With r2SCAN, we obtain for Fe2AlB2 in Cmmm (remark: doubtful: two programs disagree under PBEsol) a cell length b of 10.94 Å. Measurements on Fe2AlB2 (Cmmm) find a = 2.923, b = 11.046, c = 2.875 Å (diffraction, on the paper's own axes).
With r2SCAN, we obtain for Pd3In in Pm-3m (+1.6% uniaxial strain parallel to [110]) a ρ_calc of 11.24 g/cm³, an average nearest-neighbor distance of 2.819 Å, a shortest Pd–X distance (X in the first shell) of 2.819 Å, a longest Pd–neighbour distance in the first coordination sphere of 2.873 Å and a mean strain normal to the load axis of -0.623 %.
Calculations on Ba4Hf3PbO12 in P4/mmm with MACE-MPA-0 (machine-learned potential) yield a volume per atom of 15.3 Å³ per atom.
With PET-OMat-S (machine-learned potential), we obtain for Ti3TaN2 in Imm2 a formation energy of -1.22 eV per atom.
With r2SCAN, we obtain for Ba2SiS4 (barium orthothiosilicate) in Ama2 a conduction-band effective mass of 0.89 mₑ.
Calculations on KCoSe2 in R3m with PBEsol yield an orientationally averaged effective hole mass (harmonic average) of 2.240 mₑ, a G_VRH of 33.99 GPa, a Young's modulus (Voigt–Reuss–Hill average) of 85.72 GPa, a C11 of 122.5 GPa and a C12 of 43.13 GPa.
With PET-MAD-S 1.6 (machine-learned potential), we obtain for Rb2NbSeBr3Cl2 in Fmm2 a formation energy of -1.66 eV per atom.
With r2SCAN, we obtain for BaSn2Te3 in C2/c a volume per atom of 41.2 Å³ per atom.
Calculations on KNaZnS2 in C2/c with optPBE-vdW yield an orientationally averaged effective hole mass (harmonic average) of 1.025 mₑ.
With HSE06, we obtain for NaICl2 in R-3m a min. optical phonon freq. at Γ (imag. as negative) of -70.84 cm⁻¹.
Calculations on Al6WO12 in R-3 (at a pressure of 6 GPa) with HSE06 yield a calculated lowest direct bandgap of 4.327 eV.
With r2SCAN, we obtain for Nb2Pd3Pt3 in C222 a volume per atom of 15.5 Å³ per atom.
With HISS, we obtain for MoIrSi in Imma (using the MoIrAl cell parameters) a calculated bandgap of 0.00 eV.
Calculations on LaScTa2O8 in C2 (biaxially strained by -3% in the (100) plane) with GW (G0W0 from HSE06) yield a calculated bandgap of 5.94 eV.
Calculations on LaCoNiP2 in I-4m2 with PBEsol yield a C13 of 106.8 GPa, a C33 of 104.9 GPa, a C44 of 72.50 GPa, a largest single-site spin moment (m_max) of 0.668 μ_B, a Hill-averaged Poisson ratio of 0.325 and an aggregate compressional wave velocity V_P of 5.085 km/s.
Calculations on Ir5Ru3 in P4/mmm with SevenNet-l3i5 (machine-learned potential) yield a formation energy of -0.03 eV per atom.
With r2SCAN, we obtain for Ag2AlAsS4 in P1 a calculated lowest direct bandgap of 1.561 eV.
Calculations on VRuIrGa in F-43m (at 4.5 GPa) with MACE-MPA-0 (machine-learned potential) yield a min. optical phonon freq. at Γ (imag. as negative) of 173.6 cm⁻¹.
Calculations on Ca2PtN2 in I4/mmm with SevenNet-l3i5 (machine-learned potential) yield a G_VRH of 37.93 GPa, a Young's modulus (Voigt–Reuss–Hill average) of 95.49 GPa, a C11 of 104.2 GPa, a C12 of 23.94 GPa, a C13 of 39.78 GPa and a C33 of 221.7 GPa.
Calculations on Cd4ZnSe5 in I-4m2 with Stillinger-Weber (force field) yield a bulk modulus K of 56 GPa.
Calculations on NaS (disodium disulfide) in P-6m2 with HSE06 yield a volume per atom of 22.8 Å³ per atom. As measured, NaS (R-3m) has a volume of 26.23 Å³/atom (diffraction).
With HISS, we obtain for Ti3Te2Se in R32 (remark: without LO-TO splitting) a maximum zone-center phonon frequency (no LO-TO splitting) of 304 cm⁻¹.
Calculations on Al3BP3As in Pmm2 with r2SCAN (remark: doubtful) yield an orientationally averaged effective hole mass (harmonic average) of 0.323 mₑ.
Calculations on Ba2Sr2As2O in I4/mmm (on the lattice of Ba2Ca2As2O) with HSE06 yield a calculated lowest direct bandgap of 0.933 eV.